Simulation summary

At the DFT (PBEsol) level, Ga2PSb (P3m1, No. 156) shows a mean atomic volume of 24 Å3/atom. According to HSE06 hybrid DFT, Co2Pt (P-3m1) (remark: doubtful: the run may have ended in a false, metastable or unconverged electronic or spin state) has a mean atomic volume of 13 Å3/atom. At the r2SCAN meta-GGA level, Ce3YO (cerium yttrium oxide) (Pm-3m, No. 221) (P = 0.5 GPa) shows a mean atomic volume of 24 Å3/atom. At the PET-OMAD-S (machine-learned potential) level, Ba2SrMg2P4 (barium strontium magnesium phosphide) (C2/m, No. 12) shows a mean atomic volume of 26 Å3/atom. According to DFT-LDA, Y2TiAl9 intermetallic (P-3m1, No. 164) has a mean atomic volume of 17 Å3/atom. At the N12 level, Ti6C5 (C2/m) shows a mean atomic volume of 11 Å3/atom. According to r2SCAN+D4, Al3NPAs (P3m1) has a mean atomic volume of 17 Å3/atom. According to SevenNet-0+D3(BJ) (machine-learned potential), BaTiP2O8 (P-3m1) has a mean atomic volume of 14 Å3/atom. According to DFT (PBEsol), Ge2Si2C (R3m, No. 160) (-1.2% biaxial strain parallel to (0001)) has a mean atomic volume of 16 Å3/atom. According to r2SCAN+SOC, CuGePAs (R3m, No. 160) has a mean atomic volume of 20 Å3/atom. At the DFT (PBEsol) level, HgZnSeS (Cc, No. 9) shows a mean atomic volume of 24 Å3/atom. According to HSE06 hybrid DFT, MgCdSi2Sb3As (P1, No. 1) has a mean atomic volume of 28 Å3/atom. At the r2SCAN+D3(BJ) level, BaGaSi (barium gallium silicide) (P-6m2, No. 187) shows a mean atomic volume of 26 Å3/atom. According to r2SCAN meta-GGA, GeSi7 (R3, No. 146) has a mean atomic volume of 19 Å3/atom. At the r2SCAN meta-GGA level, Co4AlIn2Ge (cobalt aluminum indium germanide) (Pmmm, No. 47) shows a mean atomic volume of 13 Å3/atom. At the DFT (PBEsol) level, L21 TiCo2Sn shows a mean atomic volume of 14 Å3/atom. When it is measured, the volume is 13.91 Å³/atom (diffraction). According to PET-OMat-S (machine-learned potential), HfTe (hafnium telluride) (P-6m2, No. 187) has a mean atomic volume of 24 Å3/atom. At the r2SCAN meta-GGA level, RbLiBr2 (rubidium lithium bromide) (Immm, No. 71) (uniaxial [100] strain of +1.5%) shows a mean atomic volume of 32 Å3/atom. Experimentally, unstrained RbLiBr2 (Cmcm) has a volume of 31.56 Å³/atom (diffraction). According to r2SCAN+rVV10, YPdAs (P63mc) has a mean atomic volume of 20 Å3/atom. At the r2SCAN meta-GGA level, YRhC2 (yttrium rhodium carbide) (Amm2, No. 38) (uniaxial [010] strain of +1%) shows a mean atomic volume of 13 Å3/atom. According to HSE06 hybrid DFT, GaAlNP (P3m1, No. 156) (uniaxial [0001] strain of +4.5%) has a mean atomic volume of 16 Å3/atom. According to HSE06 hybrid DFT, Ta2NbCN2 (Imm2, No. 44) has a mean atomic volume of 12 Å3/atom. According to DFT (PBEsol), HfZrN2O (I4mm) (at 3 GPa) has a mean atomic volume of 17 Å3/atom. At the rVV10 level, NSe2O (P-1, No. 2) (P = 1 GPa) shows a mean atomic volume of 18 Å3/atom. At the PET-OMat-S (machine-learned potential) level, RhPt2Zn intermetallic (Cmmm, No. 65) (-1.5% biaxial strain parallel to (001)) shows a mean atomic volume of 14 Å3/atom. At the r2SCAN meta-GGA level, Sr2TiPbO6 (C2/m) shows a mean atomic volume of 13 Å3/atom. According to SG4, Ti3Ag2Ga intermetallic (P4/mmm, No. 123) has a mean atomic volume of 16 Å3/atom. At the HSE06 hybrid DFT level, Cr2InB2 (chromium indium boride) (Cmmm, No. 65) (uniaxial [010] strain of +3%) shows a mean atomic volume of 11 Å3/atom. At the PET-OMAD-S (machine-learned potential) level, NaPS2 (R3m, No. 160) shows a mean atomic volume of 18 Å3/atom. According to r2SCAN meta-GGA, Ba2MgSi (barium magnesium silicide) (Amm2, No. 38) has a mean atomic volume of 38 Å3/atom. At the WC level, CaAg2S2 (calcium silver sulfide) (P-3m1, No. 164) shows a mean atomic volume of 20 Å3/atom. According to DFT (PBEsol), V3N (vanadium nitride) (P6_322, No. 182) has a mean atomic volume of 11 Å3/atom.